DFT-PBE run on TaNbS5 [Amm2], under 6 GPa finished: lattice parameter a = 4.693 Å, lattice constant b = 4.818 Å, unit-cell edge length c = 14.22 Å, mass per unit volume = 4.484 g cm⁻³, ⟨d_NN⟩ = 2.350 Å, shortest center-to-vertex distance in the S coordination polyhedron = 2.307 Å
DFT-PBE run on AlGaAsP [Pmm2], -1.2% biaxial strain in the (010) plane finished: hole eff. mass (directional harmonic avg.) = 0.216 m0, total energy per atom referenced to zero strain = 3.238 meV/atom, mean biaxial stress (tension positive) = -1.936 GPa
DFT (r2SCAN) run on InY2AlN4 [P-4m2] finished: modulus of rigidity (Hill average) = 45.45 GPa, isotropic Young's modulus in the Voigt–Reuss–Hill (VRH) scheme = 121.8 GPa, elastic constant C11 = 223.0 GPa, elastic constant C12 = 139.3 GPa, elastic constant C13 = 109.1 GPa
DFT-PBE run on PbSn [F-43m] finished: DOS near E_F (about ±0.2 eV) = 0.225 states/eV per atom, mean carrier speed at the Fermi energy = 7.756 10⁵ m/s
DFT (r2SCAN) run on ordered Sn0.5Ge0.5Te [C2/m], biaxial ε_∥ = -1.5%, (100) plane finished: total energy per atom referenced to zero strain = 2.834 meV/atom, mean biaxial stress (tension positive) = -1.001 GPa
PET-MAD-S 1.6 (machine-learned potential) run on TaZr2Si3C6 [P3m1] finished: cell volume per atom = 13 Å3/atom
DFT-PBEsol run on BaLiTeF [P4/nmm], -2.4% (110) biaxial strain, out-of-plane dimension fixed finished: total energy per atom referenced to zero strain = 8.119 meV/atom, mean biaxial stress (tension positive) = -2.351 GPa
DFT-PBEsol run on Co3Cu3Sn2 [Pmm2], under uniaxial strain of +1.2% in the [100] direction finished: longest Cu bond length in the first coordination shell = 2.847 Å, average strain perpendicular to the loading direction = -0.377 %
SevenNet-l3i5 (machine-learned potential) run on ScGa2AlO6 [R3] (remark: without LO-TO splitting) finished: highest optical phonon frequency at Γ = 659 cm-1
DFT (LDA) run on L10 NiFe, biaxial ε_∥ = -1%, (001) plane finished: net magnetic moment μ = 1.5 μB/atom; vs experiment: unstrained Fe0.5Ni0.5 (alloy, Fm-3m): saturation moment per atom = 1.69 μB (experimental value quoted from Swartzendruber et al.)
DFT-PBE run on InBNSb [Pmm2] finished: enthalpy of formation = 0.1 eV atom⁻¹
HSE06@PBE run on In2ClBr [P4/mmm] finished: calculated band gap = 1.7 eV
DFT (LDA) run on ordered Ti0.5Hf0.5O2 [Cmmm], biaxial ε_∥ = -0.8%, (001) plane finished: electron effective mass m* = 0.92 m0
MACE-MPA-0+D3(BJ) (machine-learned potential) run on magnesium metagermanate (MgGeO3) [P4mm] (remark: without LO-TO splitting) finished: highest optical phonon frequency at Γ = 729 cm-1; vs experiment: MgGeO3 (R-3): highest zone-centre phonon = 719 cm⁻¹ (powder, 293 K, Raman spectroscopy)
PBE+D3(BJ) run on ordered MoSe1.5Te0.5 [P3m1], under uniaxial strain of +0.75% in the [0001] direction (remark: doubtful) finished: one-third of the trace of the high-frequency dielectric tensor = 15.41, orientationally averaged refractive index in the long-wavelength limit = 3.925
DFT-PBEsol run on Ir2Pd3 [Immm], +3.6% shear strain between [001] and [100] finished: DOS near E_F (about ±0.2 eV) = 1.338 states/eV per atom, total energy per atom referenced to zero strain = 4.714 meV/atom, τ = 2.923 GPa